First-principles data

LuTlS2 (R-3m, no. 166) | rev-vdW-DF2 | mean atomic volume: 24.9 A^3/atom
B19 PtTi (Pmma, no. 51) | PBEsol | mean atomic volume: 15.1 A^3/atom [lab value: PtTi (Pm-3m): volume 16.26 Å³/atom (diffraction)]
SiSe2 (P3_221, no. 154) | LDA | mean atomic volume: 23.8 A^3/atom [lab value: SiSe2 (Ibam): volume 28.25 Å³/atom (diffraction)]
zinc-blende CdS | PBEsol | mean atomic volume: 24.6 A^3/atom [lab value: volume 24.81 Å³/atom (diffraction)]
CdZnTe2 (P-4m2, no. 115) | PBEsol+D3(BJ) | mean atomic volume: 29.6 A^3/atom
δ′-NbN (P63/mmc), at 4 GPa | PET-MAD-S 1.6 (machine-learned potential) | mean atomic volume: 10.5 A^3/atom [lab value: NbN (P63/mmc) at ambient pressure: volume 10.55 Å³/atom (diffraction)]
3R-AlCuO2 | PBEsol+D3 | mean atomic volume: 9.8 A^3/atom [lab value: volume 10.04 Å³/atom (diffraction)]
rock-salt MgO, (110) biaxial strain, ε = +2% | PBEsol | mean atomic volume: 9.6 A^3/atom [lab value: unstrained MgO (Fm-3m): volume 9.28 Å³/atom (77 K, diffraction)]
3C-Ag, (001) biaxial strain, ε = -1.5% | EAM (force field) | mean atomic volume: 17.0 A^3/atom [lab value: unstrained Ag (Fm-3m): volume 16.87 Å³/atom (diffraction)]
NbSiC (P4/nmm, no. 129) | PBEsol | mean atomic volume: 11.7 A^3/atom
TiAl3-type Ga3Nb, (001) biaxial strain, ε = -0.75% | r²SCAN | mean atomic volume: 15.5 A^3/atom [lab value: unstrained Ga3Nb (I4/mmm): volume 15.69 Å³/atom (diffraction)]
γ-AlTi (P4/mmm, no. 123), (001) biaxial strain, ε = +1.5% | PBEsol | mean atomic volume: 16.0 A^3/atom
antifluorite Li2S (Fm-3m, no. 225), (111) biaxial strain, ε = -2.4% | PBEsol | mean atomic volume: 14.5 A^3/atom [lab value: unstrained Li2S (Fm-3m): volume 15.62 Å³/atom (diffraction)]
L12 ScAl3 (Pm-3m), +2.4% biaxial strain in the (111) plane | r²SCAN | mean atomic volume: 17.7 A^3/atom
Ag2BrCl (P4/mmm) | GFN1-xTB (tight binding) | mean atomic volume: 23.5 A^3/atom
CuAu-ordered GaInP2, (001) biaxial strain, ε = -1% | PBEsol | mean atomic volume: 22.4 A^3/atom
cubic antiperovskite AuK3O, (001) biaxial strain, ε = -0.5% | MACE-MPA-0+D3(BJ) (machine-learned potential) | mean atomic volume: 27.4 A^3/atom [lab value: unstrained AuK3O (Pm-3m): volume 28.78 Å³/atom (diffraction)]
α-Ti (P6_3/mmc, no. 194), (0001) biaxial strain, ε = -1.2% | GFN1-xTB (tight binding) | mean atomic volume: 18.0 A^3/atom [lab value: unstrained Ti (P63/mmc): volume 17.66 Å³/atom (diffraction)]
TiMoC (I-4m2) | r²SCAN | mean atomic volume: 12.9 A^3/atom
NbTa (Pm-3m, no. 221) | r²SCAN | mean atomic volume: 18.0 A^3/atom
rock-salt SrTe, 1 GPa | PET-MAD-S 1.6 (machine-learned potential) | mean atomic volume: 36.4 A^3/atom
delafossite ScCuO2 (R-3m) | PET-OMat-S (machine-learned potential) | mean atomic volume: 13.1 A^3/atom [lab value: volume 12.75 Å³/atom (diffraction)]
beta1-Cu3Al (Fm-3m), at 15 GPa | PBEsol | mean atomic volume: 11.0 A^3/atom
δ-SnAu, (11-20) biaxial strain, ε = -0.8% | PBE | mean atomic volume: 24.0 A^3/atom [lab value: unstrained SnAu (P63/mmc): volume 22.35 Å³/atom (diffraction)]